Computed values

crystal & symmetry & system & method & result & experiment \\
\hline
IrPt$_2$Al$_2$ intermetallic & P$\bar{3}$m1 & - & WC & ΔH$_f$ -0.75 eV atom⁻¹ & - \\
lanthanum yttrium oxide (LaYO$_3$) & P$\bar{3}$m1 & uniaxially strained by -1% along [0001] & DD-r2SCANH & calculated minimum direct band gap 6.231 eV & - \\
ordered Mg$_{0.5}$Hg$_{0.5}$Se & P3m1 & - & WC & ΔH$_f$ -0.76 eV atom⁻¹ & - \\
TaSe2 & P63/mmc & - & hybrid DFT (HSE06) & volume per atom 26.3 Å³ per atom & volume = 21.58 Å³/atom (diffraction) \\
TaTiZnGa & I-4m2 & - & DFT (PBEsol) & DOS within ~0.2 eV of E$_F$ 0.566 states/eV per atom; mean Fermi velocity ⟨v$_F$⟩ 4.250 10⁵ m/s; G$_{VRH}$ 70.33 GPa; E$_{VRH}$ 182.8 GPa; C11 201.7 GPa; C12 132.6 GPa & - \\
potassium rubidium yttrium iodide (K$_2$RbYI$_6$) & R3 & - & r2SCAN0 & volume per atom 49.1 Å³ per atom & - \\
ordered Cd$_{0.2}$Zn$_{0.8}$Te & P3m1 & under biaxial strain of +2% in the (0001) plane & PET-OMat-S (machine-learned potential) & volume per atom 31.8 Å³ per atom & - \\
yttrium boride (Y$_2$B) & R$\bar{3}$m & - & DFT (PBEsol) & calculated band gap 0.00 eV & - \\